Within r²SCAN, Ag2ZnSiSSe3 (Cm) is found to have a V/N of 23.2 Å³ per atom.

Within r²SCAN+rVV10, ilmenite-type CuVO3 (R-3) is found to have a V/N of 9.7 Å³ per atom.

SrMg2Zn2Ga2 (R-3m) was studied in PET-OMat-S (machine-learned potential), where its V/N equals 21.7 Å³ per atom.

Sc6AsPS4 (C2/m) was studied in BEEF-vdW, where its V/N equals 18.6 Å³ per atom.

Within Hartree-Fock+SOC, AgLiHgSiSe4 (I-4) is found to have a V/N of 27.2 Å³ per atom.

K2NaTa3O9 (P-3m1) was studied in r²SCAN, where its V/N equals 12.6 Å³ per atom.

Within HSE06, Li3SbSe4 (P-43m) is found to have a V/N of 32.5 Å³ per atom.

BeZn4S3Te2 (R3m) ((10-10)-plane biaxial strain: -1%) was studied in PET-OMat-S (machine-learned potential), where its V/N equals 22.3 Å³ per atom.

Within PBE0-1/3+SOC, Cu2GeSTeSe (P2_1) is found to have a V/N of 22.2 Å³ per atom.

Within GGA-PBEsol, LiMgSb (P6_3mc) is found to have a V/N of 23.7 Å³ per atom.

Within PET-MAD-S 1.6 (machine-learned potential), CsSrInI6 (P312) is found to have a V/N of 53.1 Å³ per atom.

ZrNi2P2 (P-3m1) was studied in r²SCAN+rVV10, where its V/N equals 14.2 Å³ per atom.

Within CHGNet 0.3.0 (machine-learned potential), BeCdO2 (I-42d) (12 GPa) is found to have a V/N of 9.8 Å³ per atom.

Within PET-OMAD-S (machine-learned potential), ordered Ga0.75Al0.25Sb (Amm2) is found to have a V/N of 28.7 Å³ per atom.

Within GGA-PBEsol, YGaAl3N5 (Imm2) ((100)-plane biaxial strain: +1.5%) is found to have a V/N of 12.2 Å³ per atom.

Within EAM (force field), AuAl (Pm-3m) is found to have a V/N of 17.6 Å³ per atom.

Within PET-MAD-S 1.6 (machine-learned potential), V3PdN (Pm-3m) is found to have a V/N of 12.1 Å³ per atom.

Nb3Zn (Pm-3n) was studied in GGA-PBEsol, where its V/N equals 16.6 Å³ per atom.

Within SOGGA, Fr2Li3Br5 (C2/m) is found to have a V/N of 30.7 Å³ per atom.

Within HSEsol, PdCd (Pm-3m) is found to have a V/N of 16.5 Å³ per atom. Experiment gives PdCd (P4/mmm) a volume of 16.64 Å³/atom (diffraction).

Within GGA-PBEsol, Ti3Cu (P4/mmm) is found to have a V/N of 15.2 Å³ per atom. In the lab, it shows a volume of 15.53 Å³/atom (diffraction).

Within GGA-PBEsol, Co4Al3Ge (P4/mmm) is found to have a V/N of 11.4 Å³ per atom.

SbP3O4F4 (P1) was studied in r²SCAN+D3(BJ), where its V/N equals 15.6 Å³ per atom.

Ti5Cu3 (P4/mmm) was studied in GGA-PBEsol, where its V/N equals 14.6 Å³ per atom.

Within MACE-MPA-0 (machine-learned potential), Ta2Co (I4/mcm) is found to have a V/N of 15.6 Å³ per atom. Measurements on it find a volume of 15.49 Å³/atom (diffraction).

Rb2Na2SeTe (P4mm) was studied in HSE06, where its V/N equals 34.4 Å³ per atom.

Cu2SnS3 (Imm2) was studied in LDA, where its V/N equals 19.0 Å³ per atom. Experiment gives Cu2SnS3 (Cc) a volume of 20.11 Å³/atom (diffraction).

PbO2 (C2/m) was studied in PET-OMat-S (machine-learned potential), where its V/N equals 15.6 Å³ per atom. In the lab, PbO2 (P42/mnm) shows a volume of 13.88 Å³/atom (diffraction).

Within LDA, ordered PbSe0.25Te0.75 (P4/mmm) is found to have a V/N of 31.1 Å³ per atom.

Ag2HgGeTe4 (I-42m) was studied in N12, where its V/N equals 31.8 Å³ per atom.

Within HSE03, In (I4/mmm) is found to have a V/N of 26.8 Å³ per atom. As measured, it has a volume of 25.49 Å³/atom (diffraction).

fergusonite LaNbO4 (C2/c) (+0.8% uniaxial strain along [001]) was studied in WC, where its V/N equals 13.7 Å³ per atom. When unstrained LaNbO4 (C2/c) is measured, the volume is 13.95 Å³/atom (diffraction).